DFT results

Compound	Space group	System	experiment	Functional	Volume [Å³ per atom]
ferroelectric sodium nitrite	-	-	volume 13.00 Å³/atom (30 K, diffraction)	vdW-DF3-opt2	13
CuAu intermetallic	#51	-	CuAu (P4/mmm): volume 14.39 Å³/atom (diffraction)	r2SCAN	15
lanthanum scandate (LaScO₃)	#194	-	LaScO3 (Pnma): volume 13.31 Å³/atom (diffraction)	r2SCAN+D3(BJ)	15
LuMo₅ intermetallic	#123	+0.5% uniaxial strain along [100]	-	HSE06	17
CdHgZn4Te6	P3m1	-	-	HSE06	31
Ag3 Au3 Nb1 S8 Ta1	#21	-	-	PET-MAD-S 1.6 (machine-learned potential)	27
potassium sodium zinc phosphide (KNaZn₂P₂)	#164	-	-	LDA	21
AgGa3As2Se2	P-4m2	-	-	CAM-B3LYP	24
SrAg intermetallic	#221	-	SrAg (Pnma): volume 31.64 Å³/atom (diffraction)	HSE06	31
Mo₂Cu₃Ag₃ intermetallic	#38	-	-	MACE-MPA-0 (machine-learned potential)	15
Cu4 Ge1 S3 Se5 Si1 Zn2	#1	-	-	PBEsol	20
lithium aluminate (LiAlO₂)	#166	-	LiAlO2 (P41212): volume 10.43 Å³/atom (345 K, diffraction)	SevenNet-l3i5+D3(BJ) (machine-learned potential)	10
cesium sodium magnesium phosphide (CsNaMg₂P₂)	#99	-	-	PBEsol+D3(BJ)	25
Ag1 Al3 As2 Te2	#115	-	-	PBEsol	26
barium calcium ruthenium sulfide (Ba₂CaRuS₆)	#87	-	-	SevenNet-l3i5 (machine-learned potential)	24
In3GaO6	R3	-	-	PBEsol	12
La₂Zn₂Sn intermetallic	#71	-	-	HSE06	26
fcc copper	-	-2% uniaxial strain along [001]	unstrained Cu (Fm-3m): volume 11.81 Å³/atom (diffraction)	r2SCAN	11
HfRhPdCu intermetallic	#47	-	-	PET-OMat-S (machine-learned potential)	15
CoAlSb	F-43m	-	-	r2SCAN	17
yttrium germanide (YGe₂)	#139	-	-	PET-OMAD-S (machine-learned potential)	22
δ′-dititanium nitride	#141	-	volume 12.58 Å³/atom (diffraction)	AM05	12
antimony trioxide (Sb₂O₃)	#14	-1.2% biaxial strain in the (010) plane	unstrained Sb2O3 (Fd-3m): volume 17.17 Å³/atom (diffraction)	HSE06+D3(BJ)	16
Ir2CuZn3	Cmmm	-	-	LDA	13